Compound, Symmetry, Case, Method, Result, observed
MgCdSTe, P4/mmm, -, r²SCAN+D3(BJ), volume 23.1 Å³/atom, -
SrAgTeF, P4/nmm, "(100) surface, d_slab = 8.6 Å", LDA, ionization energy 3.32 eV, -
AgHS, Aem2, "sheet, 4 layers", HISS, ionization energy 6.26 eV, -
Cu₃SbS₄, Pmn2₁, -, WC, density of states within about 0.4 eV of the Fermi level 0.288 states/eV per atom, -
FeGe2, I4/mcm, -, r2SCAN, density of states within about 0.4 eV of the Fermi level 0.404 states/eV per atom; spin polarisation near the Fermi level -5.14 %; largest spin moment on one atom 1.993 μB, "ordered moment 1.2 μB (tetragonal Al2Cu type, for Fe)"
TiP₂S₆, R3, "nanosheet, 2 ML", LDA, ionization energy 6.56 eV, -
GeSc₂Te₄, I-4m2, -, r2SCAN, volume 29.2 Å³/atom, -
Ti₃Ta₂Ge₃, P6₃/mcm, "neutral titanium vacancy (VTi), simulation box of 32 atoms", r2SCAN, mean outward shift of the defect site's first shell of neighbours -0.090 Å; largest shift of a host atom 0.150 Å, -